Calculated properties

Task: estimate the GGA-PBE result for Si2Ti (#225).
Answer: volume 18 Å³/atom
Experimentally, Si2Ti (Fddd) has a volume of 14.14 Å³/atom (diffraction).

Q: What does r²SCAN give for CoNi2Ru (#9) (+2.4% uniaxial strain along [100])?
A: The density of states within about 0.2 eV of the Fermi level is 1.063 states/eV per atom, the spin polarisation near the Fermi level is -41.32 % and the largest spin moment on one atom is 1.989 μB.

Q: What does GFN1-xTB (tight binding) give for AlGa5N6 (#157) (-1% uniaxial strain along [11-20])?
A: The energy relative to the unstrained cell is 0.579 meV/atom and the uniaxial stress, positive in tension is -1.448 GPa.

Task: estimate the PW91 result for ZrCoGe2Si2 (R3m) (on the lattice of TiCoGe2Si2).
Answer: density of states within about 0.2 eV of the Fermi level 0.286 states/eV per atom

Q: What does PBE+U give for Gd6O12W (#148)?
A: The computed gap between filled and empty bands at the mesh's k-points, which can be wider than the band gap (0 if under 0.1 eV) is 3.45 eV.

Q: What does SCAN give for Bi2O6RuSc (#146) (remark: doubtful: it includes the strain energy of another functional's geometry)?
A: The formation energy is -1.8 eV/atom.

Q: What does rVV10 give for As2GeS2Te2 (#160)?
A: The density is 5.178 g/cm³, the mean distance to the nearest neighbour is 2.730 Å, the lattice constant a is 3.980 Å, the lattice constant c is 38.00 Å and the mean distance from the As site to its 6 nearest neighbours is 2.899 Å.

Task: estimate the GGA-PBEsol result for phenacite-type Ge3N4.
Answer: lowest optical phonon at the zone centre (negative if imaginary) 105.5 cm⁻¹ and mean electronic relative permittivity 5.126